DFT results

Q: What does r²SCAN give for monoclinic magnesium zinc cadmium oxide MgZnCdO3 in Cm?
A: The avg. distance from Zn to its 4 NNs is 1.991 Å and the avg. distance from Cd to its 4 NNs is 2.196 Å.

Task: estimate the GGA-PBEsol result for the (110) facet of tetragonal intermetallic ScVMnCo in P4mm (4.1-Å-thick slab) (remark: doubtful).
Answer: ⟨d_NN⟩ 2.267 Å, film thickness t from the outermost nuclear positions 2.649 Å and shortest interatomic distance d_min 2.112 Å

Task: estimate the GGA-PBE result for the (100) facet of tetragonal cobalt nickel silicide Co2NiSi6 in I4/mmm (3.8-Å-thick slab).
Answer: E_surf 1.5 J/m2

Q: What does HSE06@PBE give for a neutral Si interstitial in alpha-silicon nitride (28-atom host supercell)?
A: The computed width of the largest electronic gap close to E_F is 2.163 eV and the computed energy of the lowest unoccupied state relative to the highest occupied state is 1.726 eV.
Experimentally, undoped Si3N4 (P31c) has an optical gap of 5.6 eV (powder, diffuse reflectance edge).

Task: estimate the r²SCAN result for a neutral Si vacancy (site 3 of 3) in Pb3GeSi3C5 in P3m1 (36-atom cell) (remark: doubtful).
Answer: M_tot per cell 0.500 Bohr magnetons and largest single-site spin moment (m_max) 0.034 Bohr magnetons

Q: What does PET-OMAD-S (machine-learned potential) give for monoclinic intermetallic NaLaAg2Zn2 in Cm?
A: The enthalpy of formation is -0.1 eV per atom.

Q: What does MACE-MPA-0 (machine-learned potential) give for the (100) facet of tetragonal gallium aluminum arsenide GaAl2As3 in I-4m2 (8.1-Å-thick slab)?
A: The E_surf is 0.6 J/m2.

Task: estimate the MACE-MPA-0 (machine-learned potential) result for the (110) facet of cubic intermetallic MnZn in Pm-3m (6.2-Å-thick slab).
Answer: E_surf 1.4 J/m2

Task: estimate the GGA-PBE result for the (100) facet of orthorhombic PtNiGeSi in Pmn21 (5.3-Å-thick slab).
Answer: electronic density of states near the Fermi level (within about 0.2 eV) 0.452 states/eV per atom

Q: What does MACE-MPA-0 (machine-learned potential) give for a neutral Lu vacancy in Lu2FeAl3 in R-3m (24-atom cell, from the pure elements)?
A: The ΔE_f is 2.2 eV.

Task: estimate the r²SCAN result for a C substitutional on N (next to 1 Hf and 5 Ti) in orthorhombic hafnium titanium nitride HfTi3N2 in Amm2 (1 in every 8 substituted).
Answer: electronic density of states near the Fermi level (within about 0.4 eV) 0.468 states/eV per atom

Q: What does WC give for the (100) facet of tetragonal intermetallic TaNiAl2 in I-4m2 (9.4-Å-thick slab)?
A: The electronic density of states near the Fermi level (within about 0.2 eV) is 0.715 states/eV per atom.

Q: What does LDA give for a sheet of TaAsCl in R3m (3 layers)?
A: The energy of cleavage is 0.2 J/m2.

Task: estimate the PBE+D3 result for the (10-10) facet of trigonal intermetallic AuCuSn2 in P-3m1 (11.0-Å-thick slab).
Answer: vacuum work function 4.3 eV

Task: estimate the LDA result for a 2D form of bismuth gallium sulfide BiGaS3.
Answer: E_vac − E_CBM 4.8 eV

Q: What does GGA-PBEsol give for a neutral Si vacancy defect (next to 3 C) in rhombohedral Si3C in R-3m (supercell of 32 atoms, under silicon-rich conditions)?
A: The ΔE_f is 3.8 eV.